DFT results

Ho2SiBr2 (No. 166)
functional: r²SCAN+D4
K_0: 26 GPa

V5Sr2O9 (No. 123)
functional: DFT (r2SCAN)
magnetization M: 0.0 Bohr magnetons per atom

chalcopyrite ZnGeAs2, (110)-oriented surface
functional: DFT (r2SCAN)
surface energy σ: 0.7 J m⁻²

Mo2MgO4 (No. 62), (100)-oriented surface, on: anion
functional: r²SCAN+U
energy of adsorption E_ad of H bound to an anion: -0.34 eV

Sc6CN2 (C2/m), (20-1) surface
functional: RPBE
remark: on (20−1), next to Sc
RPBE dissociative adsorption energy of H2 (adjacent fragments): -1.78 eV

Lu6In5CrO18 (Cm)
functional: r²SCANh
remark: the magnetic order is undecided
largest atomic magnetic moment: 2.39 μB
magnetization: 0.09 T
energetic preference for ferromagnetism over the lowest-lying alternative ordering: 0.0 meV per magnetic atom

CaPt7S8O32 (No. 2), (101)-oriented surface
functional: DFT (r2SCAN)
surface energy σ: 0.5 J m⁻²

PtRh4Ca2B4 (No. 69)
functional: DFT (r2SCAN)
K_0: 177 GPa

Tl3SiTe3 (No. 2)
functional: the study of doping limits (r²SCAN+rVV10, against HSE06's band edges)
p-type Fermi level limit above E_v: -0.31 eV

Ta2Ni2Mg2O9 (No. 165)
functional: r²SCAN+U+rVV10
K_0: 184 GPa

warwickite-type MgGaO4B
functional: r²SCAN, quasi-harmonic to first order
r2SCAN-calculated average linear thermal expansivity at T = 300 K: 8.8 ×10⁻⁶ K⁻¹
r2SCAN average linear TEC in the range 300–1000 K: 10.6 ×10⁻⁶ K⁻¹
mode-averaged Grüneisen parameter at 300 K calculated with the r²SCAN functional: 1.43
constant-volume thermal pressure coefficient at 300 K from the r2SCAN functional: 4.09 MPa/K
α_a (300 K, r2SCAN): 9.4 ×10⁻⁶ K⁻¹
α_b (300 K, r2SCAN): 14.0 ×10⁻⁶ K⁻¹

Er2Ti2O7 (Fd-3m), face: (2 1 1)
functional: a search for surface states (r²SCAN)
remark: 4f levels left out
theoretical combined extension of occupied and unoccupied surface states into the gap: 0.70 eV
theoretical energy by which filled surface states extend into the bandgap: 0.55 eV
theoretical energy depth to which empty surface states extend into the bandgap: 0.14 eV

Gd2RuCd (P4/mmm)
functional: DFT (r2SCAN)
volume per atom: 23 Å3/atom

In4GeAs2Te (No. 121)
functional: r²SCAN+rVV10
theoretical energy gap: 0.0 eV

Li2NiO3 (C2/m)
functional: r²SCAN+U
shear elastic modulus: 92 GPa
Young's modulus of elasticity: 224 GPa

tetragonal In2S3, calcium incorporated on the indium sublattice
functional: the study of a defect (r²SCAN, against HSE06's band edges)
defect formation energy at mid-gap under the most favorable growth conditions: 1.09 eV
ΔH_f of the defect at E_F = E_VBM + E_g/2 on its energetically preferred site, in its most favorable growth limit: 1.09 eV

ordered Ga0.25Al0.75N (No. 6)
functional: DFT (r2SCAN)
magnetization M: 0.0 Bohr magnetons per atom

Ru47Co16Ge (No. 8)
functional: DFT (r2SCAN)
ρ_calc: 11.71 g cm⁻³
energy above the convex hull of competing phases: 134 meV/atom
E_coh: 5.74 eV/atom
DOS at the Fermi level: 0.94 per eV per atom

In7Te10 (No. 155)
functional: r²SCAN+rVV10
K_0: 20 GPa

K2AgTaS4 (Fddd)
functional: a fit to the RPA's screening (on r²SCAN's bands)
range-separation parameter μ: 1.23 Å⁻¹

palmierite-type V2Sr3O8
functional: DFT (r2SCAN)
optical dielectric constant calculated with r2SCAN: 3.59

ZrSe3 (No. 11)
functional: hybrid DFT (HSE06)
theoretical energy gap: 0.6 eV
observed: band gap 1.1 eV (single crystal, 295 K, optical absorption)

Mn3WO6 (R3)
functional: r²SCAN+U
ρ_calc: 6.41 g cm⁻³
energy above the convex hull of competing phases: 9 meV/atom

Co2CeGe2 (No. 139), (103)-oriented surface
functional: DFT (r2SCAN)
surface energy σ: 1.3 J m⁻²